Simulation summary

crystal & space group & system & expt. & method & computed energy band gap [eV] \\
\hline
HfSnO4 & No. 88 & - & - & PBE0@PBE & 5.55 \\
Tl3Al3P3SbAs2 & No. 157 & at 8 GPa & - & GGA-PBE & 0.48 \\
8H-ZnS & P63mc & -2% biaxial strain in the (0001) plane & unstrained ZnS (8H, P63mc): band gap 3.83 eV & GLLB-SC & 3.77 \\
Ti6GaPb & No. 187 & at 2 GPa & - & GGA-PBEsol & 0.00 \\
IrPdNi2Si2Ge2 & No. 6 & +1.5% biaxial strain in the (001) plane & - & GGA-PBEsol & 0.00 \\
Bi3SbTe6 & - & 2D sheet, +3% biaxial strain in its plane & - & HSE06 hybrid DFT & 1.01 \\
Sb & No. 64 & - & Sb (amorphous): band gap 0.1 eV & PBE+D3(BJ) & 0.00 \\
YAl2N3 & No. 164 & - & - & HSE06 hybrid DFT & 2.60 \\
tetragonal Cu2HgI4 & - & +2.4% biaxial strain in the (100) plane & Cu2HgI4 (I-42m): band gap 1.96 eV (film, optical measurement) & r²SCAN+D3(BJ) & 0.86 \\
WS3 & No. 113 & - & - & SCAN & 0.77 \\
Sr2AgGaO4 & P4/mmm & - & - & HSE06@PBE & 2.80 \\
MnS & No. 194 & at 7.5 GPa & - & TPSS & 0.00 \\
Ag2VNbO6 & No. 225 & - & - & rSCAN & 0.59 \\
SiSn & P63mc & - & - & rev-vdW-DF2 & 0.19 \\
Ca2SnO4 & No. 55 & on the lattice of Ca2PbO4 & unstrained Ca2SnO4 (Pbam): band gap 5.05 eV & r2SCAN meta-GGA & 3.08 \\
ordered Ge0.125Si0.875C & No. 6 & - & - & TPSS & 2.08 \\
ZnCdGa4O8 & No. 216 & - & - & GLLB-SC & 3.96 \\
SrZrO3 & No. 99 & at 5 GPa & - & r²SCANh & 4.90 \\
MgCd4ZnS6 & P3m1 & -2.4% biaxial strain in the (10-10) plane & - & PW91 & 1.36 \\
TaSbO5 & No. 6 & +3.6% uniaxial strain along [010] & - & GW (G0W0 from PBEsol) & 2.00 \\
Y4N3F3 & P2/m & - & - & PBE0@PBE & 2.73 \\
ScYAl2N4 & No. 6 & on the lattice of ScInAl2N4 & - & GW (G0W0 from PBE) & 3.29 \\
ZnSiN2 & No. 156 & +1.5% shear strain between [11-20] and [1-100] & - & PBE0@PBE & 2.69 \\
Y2MnIrPb2 & No. 115 & - & - & GGA-PBE & 0.00 \\
KTiPBr & No. 160 & - & - & r2SCAN meta-GGA & 0.00 \\
Al2B2N3As & No. 25 & at 2 GPa & - & HSE06@PBE & 1.62 \\
InAgOTe & No. 156 & - & - & r²SCAN+D3(BJ)-ATM & 0.00 \\
Fe2SbTe & No. 187 & -1.6% uniaxial strain along [0001] & - & HSE06 hybrid DFT & 0.00 \\
Ca2TiPbO6 & No. 123 & - & - & GGA-PBEsol & 1.54 \\
wurtzite AlN & - & -2.25% uniaxial strain along [11-20] & unstrained AlN (2H, P63mc): band gap 6.2 eV (direct) & GW (G0W0 from PBE) & 5.68 \\
MoFe2B4 & No. 71 & - & - & GGA-PBE & 0.00 \\
ordered Hf0.5Ti0.5O2 & No. 109 & - & Hf0.5Ti0.5O2 (orthorhombic, Pbcn): optical gap 3.42 eV (film, as deposited, indirect allowed transition, XPS Hf:Ti 0.48:0.52, optical absorption) & HSE06 hybrid DFT & 3.96 \\